DFT results

Compound & Space group & System & experimental value & Theory & Remark & Computed electronic band gap [eV] \\
\hline
InPS$_4$ & I-4 & under biaxial strain of +1% in the (001) plane & unstrained InPS4 (I-4): band gap = 3.44 eV & GLLB-SC & - & 4.1 \\
Pb3Sn2S5 & C2/m & +2.25% shear strain between [100] and [010] & - & DFT-HSE06 & - & 0.4 \\
NiCoSi$_2$As$_2$ & R3m & +2.4% shear, axes [1-100] and [11-20] & - & WC & - & 0.0 \\
Mo$_2$WNbS$_8$ & Pmm2 & (010)-plane biaxial strain: -3%, cell clamped out of plane & - & r²SCAN+D3(BJ) & - & 0.0 \\
PbH$_4$ & Cmcm & lattice parameters set to SnH$_4$ values & - & RPBE & - & 0.0 \\
ZrSi$_3$O$_8$ & P-4m2 & at 6 GPa & - & DFT-PBEsol & - & 4.8 \\
Al$_3$GaMg$_2$O$_8$ & Cm & uniaxial [010] strain of +2.4%, laterally clamped & - & DFT-PBEsol & - & 3.2 \\
TiSnBa$_2$O$_6$ & P4/mmm & at 8 GPa & - & LAK & - & 3.4 \\
ordered Sn$_{0.375}$Si$_{0.625}$ & P-43m & lattice parameters set to Si$_5$Ge$_3$ values & - & DFT-PBEsol & - & 0.2 \\
willemite-II Si3N4 & I-43d & - & Si3N4 (amorphous): band gap = 5.0 eV (approximate value) & HSE06@PBE & - & 5.6 \\
H2SeO4 & P212121 & - & - & HSE06@PBE & - & 5.7 \\
BaYMn₂O₅ & P4/mmm & [001] axis strained uniaxially by -1.2% & - & DFT-PBEsol & not the ground state & 0.0 \\
Sn$_3$N$_4$ (tin nitride) & P31c & - & Sn3N4 (Fd-3m): band gap = 1.6 eV (powder, soft X-ray absorption and emission spectroscopy) & PBE0 & - & 2.0 \\
TaBa$_2$ScO$_6$ & P4/mmm & P4/mmm-type order, 67% pairs of dissimilar atoms & TaBa2ScO6 (Fm-3m): band gap = 4.66 eV (powder, diffuse reflectance) & DFT-HSE06 & - & 4.4 \\
hcp Zn & P63/mmc & +2% uniaxial strain along [0001] & unstrained Zn (P63/mmc): band gap = 0 eV (a metal, no gap) & DFT-PBEsol & - & 0.0 \\
AlGaScN$_3$ & P3m1 & - & - & DFT-PBEsol & - & 1.3 \\
WTaAg2 & Imm2 & at 3 GPa & - & DFT-r2SCAN & - & 0.0 \\
ordered MoS$_{1.5}$Se$_{0.5}$ & P3m1 & -1% strain applied along the [0001] axis & MoS1.5Se0.5 (alloy, P63/mmc): optical gap = 1.79 eV (1 layer, photoluminescence) & PBE+D3(BJ) & - & 0.6 \\
Chevrel-phase Mo$_6$LiSe$_8$ & - & under biaxial strain of -4.5% in the (0001) plane & unstrained Mo6LiSe8 (R-3): band gap = 0 eV (a metal, no gap) & DFT-PBE & - & 0.0 \\
Si$_7$C$_3$ & R3m & under biaxial strain of +0.75% in the (0001) plane & - & DFT-PBE & - & 0.0 \\
MgCuO₂ & R3̄m, no. 166 & - & - & PBE+U & - & 0.0 \\
Ge$_4$ScBi$_3$Te$_{10}$ & Pm & - & - & r²SCAN0 & doubtful & 1.8 \\
Mo$_2$W$_2$S$_3$Se$_5$ & P3m1 & under biaxial strain of -1.5% in the (0001) plane & - & PBE+D3(BJ) & - & 0.7 \\
ordered GeS$_{0.6}$Se$_{1.4}$ & P3m1 & lattice parameters set to Sn$_5$S$_3$Se$_7$ values & - & DFT-HSE06 & - & 0.0 \\
AlB$_3$N$_4$ & C2/m & under biaxial strain of -1% in the (001) plane & - & PBE0@PBE & doubtful: the cell may not be fully relaxed & 4.7 \\
FeB$_3$N$_4$ & P-6m2 & - & - & vdW-DF-cx & - & 0.0 \\
lonsdaleite (C) & P63/mmc & -2% biaxial strain in the (0001) plane & unstrained C (diamond, Fd-3m): band gap = 5.4 eV (298 K) & GW (G₀W₀@PBE) & - & 4.2 \\
Na4PtPdC4 & P-3m1 & - & - & DFT-PBEsol & - & 0.5 \\
PtAl2 & I4/mmm & -3% biaxial strain in the (001) plane, other dimensions held & unstrained PtAl2 (Fm-3m): band gap = 0 eV (a metal, no gap) & PW91 & - & 0.0 \\
ordered Ta$_{0.5}$Nb$_{0.5}$W & F-43m & at 12 GPa & - & WC & - & 0.0 \\
BiSBr (bismuth sulfobromide) & - & two-dimensional structure & - & DFT-r2SCAN & doubtful: the k-points may have missed a band edge, or a crossing of bands & 2.0 \\
ordered Ge$_{0.75}$Si$_{0.25}$O$_2$ & Cmmm & (001)-plane biaxial strain: +3%, cell clamped out of plane & - & SCAN & - & 2.3 \\